{"formula": "As6 In7 Sb1", "sg": "P1", "case": "substitutional tellurium impurity at the arsenic site (TeAs) (site 5 of 6), on 1 of 12 sublattice sites", "xc": "mBEEF", "remark": "doubtful: it includes the strain energy of another functional's geometry", "substitution energy [eV]": 0.37}
{"formula": "VSe2N3Cl2", "sg": "P-1", "xc": "rev-vdW-DF2", "formation energy per atom [eV/atom]": -0.18}
{"formula": "V2NiRh", "sg": "Cmcm", "xc": "DFT-PBEsol", "near-Fermi-level density of states (DOS, window half-width ≈ 0.4 eV) [states/eV per atom]": 1.090, "ΔH_mix relative to VRh (Cmmm) and VNi (Cmmm) [meV per atom]": 11.14}
{"formula": "Li2HfCl6", "sg": "R-3", "xc": "vdW-DF2", "direction-averaged hole mass mh (harmonic mean) [m_e]": 1.762}
{"formula": "barium thiosilicate (Ba2SiS4)", "sg": "P2_1/m", "case": "substitutional gallium impurity at the silicon site (GaSi), on 1 of 4 sublattice sites", "xc": "r2SCAN+D4", "maximum local spin moment [μ_B]": 0.281}
{"formula": "CdZnGe2As4", "sg": "I-4", "xc": "PET-MAD-S 1.6+D3(BJ) (machine-learned potential)", "bulk modulus K [GPa]": 65}
{"formula": "(010)-oriented C3 Si1 Ta2 W2 surface", "sg": "C2/m", "case": "slab thickness = 4.6 Å", "xc": "DFT (r2SCAN)", "calculated band gap [eV]": 0.00}
{"formula": "Co2 Ni1 Te4", "sg": "I4_1/amd", "case": "neutral nickel on the cobalt site (NiCo), pure-element reservoirs, 28-atom supercell", "xc": "revTPSS", "remark": "doubtful: it includes the strain energy of another functional's geometry", "defect formation enthalpy ΔHf [eV]": -0.04}
{"formula": "B1 Ca1 Co2 P1", "sg": "I4mm", "case": "substitutional palladium impurity at the cobalt site (PdCo), on 1 of 10 sublattice sites", "xc": "optB88-vdW", "remark": "doubtful: it includes the strain energy of another functional's geometry", "substitution energy [eV]": 0.74}
{"formula": "CsCl-type CsH", "sg": "Pm-3m", "case": "(110) surface, 15.8 Å film", "xc": "r2SCAN+D3(BJ)", "remark": "doubtful: it includes the strain energy of another functional's geometry", "surface formation energy [J/m2]": 0.26}
{"formula": "Ba2 N1 Ru1 Zn1", "sg": "P4/mmm", "case": "substitutional carbon impurity at the nitrogen site (CN), on 1 of 6 sublattice sites", "xc": "SevenNet-l3i5 (machine-learned potential)", "substitution energy [eV]": 1.00}
{"formula": "Cs3 O4 Re1", "sg": "I-42m", "xc": "DFT (r2SCAN)", "remark": "doubtful", "conduction-band effective mass [m_e]": 1.93}
{"formula": "Ga4 Mg7", "sg": "P-6m2", "xc": "hybrid DFT (HSE06)", "near-Fermi-level density of states (DOS, window half-width ≈ 0.4 eV) [states/eV per atom]": 0.258}
{"formula": "(10-10)-oriented Sc1 Zn6 Zr2 surface", "sg": "P6/mmm", "case": "slab thickness = 19.2 Å", "xc": "DFT (LDA)", "remark": "doubtful: it includes the strain energy of another functional's geometry", "surface formation energy [J/m2]": 1.99}
{"formula": "Co1 Ir1 Sc2", "sg": "Fm-3m", "case": "neutral vacant cobalt site (VCo), pure-element reservoirs, 32-atom supercell", "xc": "hybrid DFT (HSE06)", "remark": "doubtful: it includes the strain energy of another functional's geometry", "defect formation enthalpy ΔHf [eV]": 1.40}
{"formula": "(11-20)-oriented Ag1 Mn1 Se2 surface", "sg": "R3m", "case": "slab thickness = 3.7 Å", "xc": "PET-OMat-S (machine-learned potential)", "remark": "not the ground state", "surface formation energy [J/m2]": 0.16}
{"formula": "K1 Na1 Se2 Zn1", "case": "(001) surface slab, ~8 Å thick, indexed on the ordered crystal's axes, outermost Se replaced by S", "xc": "DFT (r2SCAN)", "ionisation energy [eV]": 4.78}
{"formula": "BaLaNO", "sg": "R3m", "xc": "DFT-PBEsol", "conduction-band effective mass [m_e]": 0.77}
{"formula": "Cd3 S3 Se2 Te1 Zn3", "sg": "Cm", "xc": "GW (G0W0 from r2SCAN)", "calculated largest spacing between adjacent energy levels near the Fermi level [eV]": 1.820, "calculated energy of the lowest unoccupied state relative to the highest occupied state [eV]": 1.820}
{"formula": "Co1 Fe1 Ni3", "sg": "Cmcm", "xc": "BEEF-vdW", "near-Fermi-level density of states (DOS, window half-width ≈ 0.2 eV) [states/eV per atom]": 0.929, "spin polarisation near the Fermi level [%]": -68.15, "maximum local spin moment [μ_B]": 2.752}
{"formula": "(001)-oriented scheelite scandium vanadate surface", "case": "slab thickness = 13.2 Å", "xc": "hybrid DFT (HSE06)", "calculated band gap [eV]": 4.10, "observed": "bulk ScVO4 (I41/amd): optical gap = 3.49 eV (77 K, lowest band of the luminescence excitation spectrum)"}
{"formula": "molybdenum dioxide (MoO2)", "sg": "Fm-3m", "case": "substitutional fluorine impurity at the oxygen site (FO), on 1 of 32 sublattice sites", "xc": "vdW-DF2", "remark": "doubtful: it includes the strain energy of another functional's geometry", "substitution energy [eV]": 0.23}
{"formula": "(010)-oriented ordered Tl2S0.5Se0.5 surface", "sg": "C2/m", "case": "slab thickness = 6.5 Å", "xc": "DFT-PBEsol", "ionisation energy [eV]": 4.06}
{"formula": "Al2 B1 In1 N4", "sg": "P-42m", "case": "neutral interstitial lithium atom (Li_{i}), pure-element reservoirs, 64-atom supercell", "xc": "hybrid DFT (HSE06)", "remark": "doubtful: it includes the strain energy of another functional's geometry", "defect formation enthalpy ΔHf [eV]": 1.42}